K6ZnTe4 (space group P63mc, no. 186)
functional: PET-OMat-S (machine-learned potential)
remark: without LO-TO splitting
highest Γ-point phonon frequency: 148 cm-1

Mo3Pd (space group Pm-3m), on the lattice of Mo3Ni
functional: PBEsol
remark: without LO-TO splitting
highest Γ-point phonon frequency: 282 cm-1

SiO2 (silicon(IV) oxide) (space group P6322, no. 182), under 2 GPa
functional: PBEsol+D3(BJ)
remark: without LO-TO splitting
highest Γ-point phonon frequency: 1285 cm-1
measured: SiO2 (P42/mnm) at ambient pressure: highest zone-centre phonon = 966.2 cm⁻¹ (Raman)

InAlN2 (space group P3m1, no. 156), +2% [0001] uniaxial strain
functional: LDA
remark: without LO-TO splitting
highest Γ-point phonon frequency: 699 cm-1

zinc-blende cadmium(II) telluride (space group F-43m, no. 216)
functional: PBE
remark: without LO-TO splitting
highest Γ-point phonon frequency: 131 cm-1
measured: highest zone-centre phonon = 141 cm⁻¹ (Raman scattering)

Cr2P (dichromium phosphide) (space group I41/amd, no. 141)
functional: PET-OMat-S (machine-learned potential)
remark: without LO-TO splitting
highest Γ-point phonon frequency: 349 cm-1

anatase hafnium(IV) oxide, +1% biaxial strain in (001), no Poisson relaxation
functional: r2SCAN
remark: without LO-TO splitting
highest Γ-point phonon frequency: 636 cm-1
measured: unstrained HfO2 (monoclinic, P21/c): highest zone-centre phonon = 774 cm⁻¹ (highest Raman-active mode, Raman spectroscopy)

Sc3YAlN5 (space group R3m, no. 160)
functional: PBE
remark: without LO-TO splitting
highest Γ-point phonon frequency: 652 cm-1

delta-WN (space group P-6m2), +2.4% uniaxial strain along [1-100]
functional: PET-MAD-S 1.6 (machine-learned potential)
remark: without LO-TO splitting
highest Γ-point phonon frequency: 446 cm-1

Co3Au3Al2 (space group Fmmm)
functional: MACE-MPA-0 (machine-learned potential)
remark: without LO-TO splitting
highest Γ-point phonon frequency: 272 cm-1

NbS2 (niobium(IV) sulfide), free-standing 2D crystal
functional: WC
remark: without LO-TO splitting
highest Γ-point phonon frequency: 400 cm-1

HgZnTe2 (space group R3m, no. 160), +1.2% isotropic strain within the (11-20) plane
functional: Stillinger-Weber (force field)
remark: without LO-TO splitting
highest Γ-point phonon frequency: 263 cm-1

InGaTe2 (space group P-6m2, no. 187)
functional: PBE+D3(BJ)
remark: without LO-TO splitting
highest Γ-point phonon frequency: 271 cm-1

PdCoSi4 (space group P4/mmm, no. 123)
functional: PET-OMAD-S (machine-learned potential)
remark: without LO-TO splitting
highest Γ-point phonon frequency: 382 cm-1

CuAlTe2 (copper aluminium ditelluride) (space group R-3m, no. 166)
functional: PET-OMAD-S (machine-learned potential)
remark: without LO-TO splitting
highest Γ-point phonon frequency: 245 cm-1

K2S3 (dipotassium trisulfide) (space group Cmc21, no. 36), -3% isotropic strain within the (001) plane
functional: PBEsol
remark: without LO-TO splitting
highest Γ-point phonon frequency: 452 cm-1

Ga5AlN5As (space group Cm, no. 8)
functional: SevenNet-l3i5 (machine-learned potential)
remark: without LO-TO splitting
highest Γ-point phonon frequency: 613 cm-1

fluorite-type cobalt disilicide
functional: GFN1-xTB (tight binding)
remark: without LO-TO splitting
highest Γ-point phonon frequency: 336 cm-1

WZrS4 (space group P-3m1)
functional: PBE+D3(BJ)
remark: without LO-TO splitting
highest Γ-point phonon frequency: 410 cm-1

HfTa3O8 (space group P4/mmm, no. 123)
functional: PBE
remark: without LO-TO splitting
highest Γ-point phonon frequency: 634 cm-1

Au2BiSn (space group P-6m2, no. 187)
functional: PBEsol
remark: without LO-TO splitting
highest Γ-point phonon frequency: 158 cm-1

NiAgSn2Al2 (space group P-6m2, no. 187)
functional: PET-OMat-S (machine-learned potential)
remark: without LO-TO splitting
highest Γ-point phonon frequency: 296 cm-1

RuB2 (ruthenium diboride) (space group Pmmn, no. 59), -0.8% [100] uniaxial strain
functional: PBEsol
remark: without LO-TO splitting
highest Γ-point phonon frequency: 843 cm-1

InGaN2 (space group P3m1, no. 156)
functional: r2SCAN
remark: without LO-TO splitting
highest Γ-point phonon frequency: 661 cm-1

BaPd2P2 (space group I4/mmm, no. 139), I4/mmm symmetry prior to optimization
functional: PBEsol
remark: without LO-TO splitting
highest Γ-point phonon frequency: 294 cm-1

FeVAs2 (space group Pmn21, no. 31)
functional: MACE-MPA-0 (machine-learned potential)
remark: without LO-TO splitting
highest Γ-point phonon frequency: 241 cm-1

Bi2Al2As3Br3, free-standing 2D crystal
functional: rVV10
remark: without LO-TO splitting
highest Γ-point phonon frequency: 450 cm-1

YAlO3 (space group R-3c)
functional: PET-OMat-S (machine-learned potential)
remark: without LO-TO splitting
highest Γ-point phonon frequency: 739 cm-1

AlGaAs2 (space group P3m1, no. 156), at the lattice parameters of AlGaP2
functional: PBEsol
remark: without LO-TO splitting
highest Γ-point phonon frequency: 409 cm-1

LiMgAuSn (space group F-43m, no. 216)
functional: PET-MAD-S 1.6 (machine-learned potential)
remark: without LO-TO splitting
highest Γ-point phonon frequency: 309 cm-1

InGa4BN6 (space group Cm)
functional: PET-OMAD-S (machine-learned potential)
remark: without LO-TO splitting
highest Γ-point phonon frequency: 940 cm-1

hexagonal La2O3 (space group P-3m1), +1% uniaxial strain along [11-20]
functional: PBEsol
remark: without LO-TO splitting
highest Γ-point phonon frequency: 439 cm-1
measured: unstrained La2O3 (P-3m1): highest zone-centre phonon = 408 cm⁻¹ (single crystal, Raman spectroscopy)